{"formula": "SnPtSe₄", "sg": "Imma", "case": "platinum-site iron (Fe_Pt), substituted fraction x = 1/4", "xc": "MACE-MPA-0 (machine-learned potential)", "substitution energy E_sub [eV]": 0.37}
{"formula": "zinc-blende AlP", "sg": "F-43m", "case": "(110) surface, 13.6 Å film", "experiment": "bulk AlP (F-43m): smallest direct gap = 3.62 eV (experimental value from Madelung's handbook)", "xc": "HSE06@PBE", "calculated smallest valence-to-conduction band gap at the same k-point [eV]": 2.186}
{"formula": "Be₃ZnSTe₃", "sg": "R3m", "xc": "r2SCAN+rVV10", "formation energy from the elements [eV atom⁻¹]": -0.58}
{"formula": "Pb₃S₂Se", "sg": "P1̄", "case": "sulfur-site arsenic (As_S) (site 3 of 3), substituted fraction x = 1/12", "xc": "DFT-r2SCAN", "remark": "doubtful", "substitution energy E_sub [eV]": 1.70}
{"formula": "LaYTe₆", "sg": "Amm2", "case": "two-dimensional crystal, 2 monolayers", "xc": "DFT-PBE", "vacuum work function [eV]": 5.02}
{"formula": "Sr₄MgZnB₄O₁₂", "sg": "C2/m", "xc": "MACE-MPA-0+D3(BJ) (machine-learned potential)", "bulk modulus K [GPa]": 108}
{"formula": "In₂GaAs₂Sb", "sg": "Cm", "xc": "DFT-PBE", "calculated ε(lowest unoccupied) − ε(highest occupied) [eV]": 0.000}
{"formula": "Pd₂TeSeS₂", "sg": "Pc", "xc": "DFT (LDA)", "remark": "doubtful: it includes the strain energy of another functional's geometry", "formation energy from the elements [eV atom⁻¹]": -0.29}
{"formula": "La₃YAl₄O₁₂", "sg": "Im3̄m", "xc": "PBE0+D3(BJ)", "calculated band gap E_g [eV]": 5.44}
{"formula": "ordered Ta₁.₅Nb₀.₅O₅", "sg": "Pm", "xc": "DFT-PBEsol", "calculated largest spacing between adjacent energy levels near the Fermi level [eV]": 1.853, "calculated ε(lowest unoccupied) − ε(highest occupied) [eV]": 1.853}
{"formula": "GeSi₂C₂Sn(112̄0) surface", "sg": "P3m1", "case": "5.2 Å thick", "xc": "DFT-PBEsol", "vacuum work function [eV]": 4.73}
{"formula": "FeTeS(100) surface", "sg": "Pmn2₁", "case": "7.2 Å thick", "xc": "PET-OMat-S (machine-learned potential)", "γ_surf [J m-2]": 0.79}
{"formula": "SnSi₂GeO₈", "sg": "P1", "case": "neutral oxygen-site vacancy (V_O) (site 6 of 8), cell size N_atoms = 24", "xc": "r2SCAN+D3(BJ)", "calculated largest spacing between adjacent energy levels near the Fermi level [eV]": 3.834, "calculated ε(lowest unoccupied) − ε(highest occupied) [eV]": 3.834}
{"formula": "Mg₂Sb₃(112̄0) surface", "sg": "P3̄m1", "case": "7.2 Å thick", "xc": "PBE+D3(BJ)", "vacuum work function [eV]": 4.45}
{"formula": "HfZrVRe₃", "sg": "P6₃mc", "xc": "DFT-PBE", "atomic volume [A^3/atom]": 17.2}
{"formula": "wurtzite SiGe", "sg": "P63mc", "case": "(10-10) surface, 13.6 Å film, hydrogen-capped", "xc": "SCAN", "remark": "doubtful: it includes the strain energy of another functional's geometry", "surface energy referenced to the bulk and molecular H₂ [J m-2]": 0.252}